Simulation summary

crystal; space group; system; method; remark; result; measured
KRhSe2; R-3m; -; GGA-PBE; -; ΔHf -0.7 eV per atom; -
MgPtSn; F-43m; -; r²SCAN; -; "mass density 8.99 g/cm³; energy of cohesion 4.28 eV per atom; density of states at the Fermi level 0.41 per eV per atom"; -
Sc4Ru7SiAs5; P4/nmm; -; r²SCAN; -; ΔHf -0.9 eV per atom; -
RbMnCrSe2; P3m1; -; r²SCAN; -; average volume per atom 26 Å^3/atom; -
Lu2HfSe4S; C2/m; -; r2SCAN+rVV10; -; average volume per atom 26 Å^3/atom; -
Ba2O(O2); P4/mmm; -; HSE; -; computed Eg (direct) 2.72 eV; -
LiPbF3; R3c; -; r²SCAN; -; "mass density 7.34 g/cm³; energy relative to competing phases 10 meV per atom; energy of cohesion 4.20 eV per atom"; -
low-temperature monoclinic barium bismuth oxide; P2_1/c; -; r²SCAN; -; "mass density 7.90 g/cm³; energy of cohesion 4.56 eV per atom"; BaBiO3 (orthorhombic): density = 7.88 g/cm³
Bi2Sn2Ge5Te10; R3m; -; HSE; -; computed band gap 0.4 eV; -
4H-cadmium diiodide; -; -; HSE; -; computed Eg (direct) 3.36 eV; smallest direct gap = 3.8 eV (at an unstated temperature, by optical reflectivity, on a single crystal)
GdNb4C5; R-3m; -; r²SCAN; -; "mass density 8.10 g/cm³; energy relative to competing phases 34 meV per atom; energy of cohesion 7.35 eV per atom; density of states at the Fermi level 0.30 per eV per atom"; -
Ra2MnO4; Fmm2; -; r2SCAN+rVV10; -; "highest magnetic moment on any atom 2.41 μ_B; volume magnetization μ0M 0.00 T; energetic preference for ferromagnetism over the lowest-lying alternative ordering -10 meV per magnetic atom"; -
Li2Mg3Sn2; Ibam; -; r²SCAN; -; ΔHf -0.3 eV per atom; -
iron titanium trioxide (FeTiO3); P4_2/nmc; -; r2SCAN+U; -; average volume per atom 10 Å^3/atom; FeTiO3 (R-3): volume = 10.53 Å³/atom (diffraction)
Co6O(PO4)4; P-1; -; r2SCAN+U; -; average volume per atom 12 Å^3/atom; -
Cs3KCl4; P4/mmm; -; HSE; -; computed band gap 6.5 eV; -
rhombohedral KAsF6; R-3; -; PBE0; -; computed band gap 8.9 eV; -
CuTaS3; Pnma; -; r2SCAN+rVV10; the crystal is unstable; negative of the reaction energy for O2 uptake 5.81 eV per molecule; -
Cs2AgSb; Cmcm; -; GGA-PBE; -; ΔHf -0.4 eV per atom; -
CrVTeBr3; Pmc21; -; r2SCAN+U+rVV10; -; "mass density 5.02 g/cm³; energy relative to competing phases 118 meV per atom"; -
NaCr2O4; C2/m; -; r²SCAN; -; "mass density 4.43 g/cm³; energy relative to competing phases 63 meV per atom; energy of cohesion 4.99 eV per atom"; -
SrAg2Ge2; I4/mmm; -; r²SCAN; -; average volume per atom 22 Å^3/atom; volume = 21.49 Å³/atom (diffraction)
LaCuSb2; P4/nmm; -; GGA-PBE; -; ΔHf -0.7 eV per atom; -
La4AsP2; I-42d; -; HSE; -; computed band gap 0.0 eV; -
ScFeC2; P4/nmm; no spin; r²SCAN; -; average volume per atom 10 Å^3/atom; -
perovskite CaMoO3; -; -; r²SCAN; -; net magnetic moment μ 0.0 μB/atom; -
Sc5NiSn3; P63/mcm; -; r²SCAN; -; average volume per atom 22 Å^3/atom; -
NaPd2AlO6; Cmcm; -; r2SCAN+rVV10; -; "G-modulus 38 GPa; Young's modulus 98 GPa"; -
zincblende zinc monosulfide; -; -; r2SCANh; -; average volume per atom 20 Å^3/atom; volume = 19.84 Å³/atom (diffraction)
LaCdIn; P6_3/mmc; -; r²SCAN; -; net magnetic moment μ 0.0 μB/atom; -
CsK; Cmcm; -; GGA-PBE; -; average volume per atom 95 Å^3/atom; -
cubic perovskite barium ruthenium trioxide; Pm-3m; -; r2SCAN+rVV10; -; average volume per atom 13 Å^3/atom; BaRuO3 (R-3m): volume = 13.78 Å³/atom (diffraction)